DFT results

When Ba4SmSbS4 (I4/m, No. 87) is calculated with r2SCAN+rVV10, the cell volume per atom is 32.5 Å^3/atom.
When Be4ZrN4 (P2/c, No. 13) is calculated with r2SCAN, the cell volume per atom is 8.7 Å^3/atom.
We ran r2SCAN on Er6Ni5Si5I (P-6m2, No. 187) and found that its cell volume per atom is 18.8 Å^3/atom.
We ran r2SCAN+rVV10 on CaPbS2 (Fd-3m, No. 227) and found that its cell volume per atom is 24.7 Å^3/atom.
When Sr2Ca3As3 (P6_3/mcm, No. 193) is calculated with r2SCAN+rVV10, the cell volume per atom is 28.7 Å^3/atom.
We ran r2SCAN on HgZn2Ge3I12 (P1, No. 1) and found that its cell volume per atom is 39.6 Å^3/atom.
We ran r2SCAN on LaB3N (I4/mmm, No. 139) and found that its cell volume per atom is 11.9 Å^3/atom.
When NaTl5Ag4S10 (I-4, No. 82) is calculated with r2SCAN+rVV10, the cell volume per atom is 25.7 Å^3/atom.
When TiSi15C16 (P3m1, No. 156) is calculated with r2SCANh, the cell volume per atom is 10.4 Å^3/atom.
We ran r2SCAN+rVV10 on RuAlSb (Cmce) and found that its cell volume per atom is 18.4 Å^3/atom.
When Ti7Al13 (Pmmm, No. 47) is calculated with r2SCAN, the cell volume per atom is 15.8 Å^3/atom.
When Hf3N4 (P2_1/m, No. 11) is calculated with r2SCAN, the cell volume per atom is 13.6 Å^3/atom. Experimentally, Hf3N4 (I-43d) has a volume of 10.75 Å³/atom (diffraction).
When Zn16Ge16AsN31 (P1, No. 1) is calculated with r2SCAN, the cell volume per atom is 11.6 Å^3/atom.
We ran r2SCAN on Li2CuSbS4 (I-42m, No. 121) and found that its cell volume per atom is 20.6 Å^3/atom.
We ran r2SCAN+rVV10 on Cd2SeS (P2_13, No. 198) and found that its cell volume per atom is 24.1 Å^3/atom.
We ran LDA on LaGaN (P4/nmm, No. 129) and found that its cell volume per atom is 17.2 Å^3/atom.
We ran r2SCAN on K2Ba2ZrTiTa2O12 (R-3m, No. 166) and found that its cell volume per atom is 13.3 Å^3/atom.
We ran r2SCAN on NaCu5S3 (P6_322, No. 182) and found that its cell volume per atom is 16.1 Å^3/atom.
We ran r2SCAN on Li2SrRuSi (P4/nmm, No. 129) and found that its cell volume per atom is 23.1 Å^3/atom.
When Hf2Ag2N (R-3m) is calculated with r2SCAN, the cell volume per atom is 16.5 Å^3/atom.
We ran HSE06 on Gd8AgGa7O24 (P-1, No. 2) and found that its cell volume per atom is 11.5 Å^3/atom.
When BeAlGe2AsTe (P3m1, No. 156) is calculated with r2SCAN+rVV10, the cell volume per atom is 22.7 Å^3/atom.
We ran r2SCAN+rVV10 on LaInSe (P4/nmm, No. 129) and found that its cell volume per atom is 28.6 Å^3/atom.
We ran r2SCAN on Sc15CmO24 (R-3, No. 148) and found that its cell volume per atom is 12.2 Å^3/atom.